| compound | system | experiment | functional | remark | result |
|---|---|---|---|---|---|
| BaBrI | sheet | - | PW91 | doubtful | ionization potential 7.12 eV |
| m-Ni₄B₃ | -1% biaxial strain in the (001) plane | unstrained Ni4B3 (C2/c): volume 8.52 Å³/atom (diffraction) | MACE-MPA-0 (machine-learned potential) | - | volume 8.3 Å³ per atom |